Compound, Symmetry, Functional, Result, observed
fluorite-type SrCl2, Fm-3m, revPBE, volume 30.4 Å³/atom, volume 28.23 Å³/atom (diffraction)
"spinel cobalt(II,III) oxide", -, r2SCAN, energy of formation -1.37 eV/atom, "formation enthalpy -210 kcal/mol (spinel, 298 K)"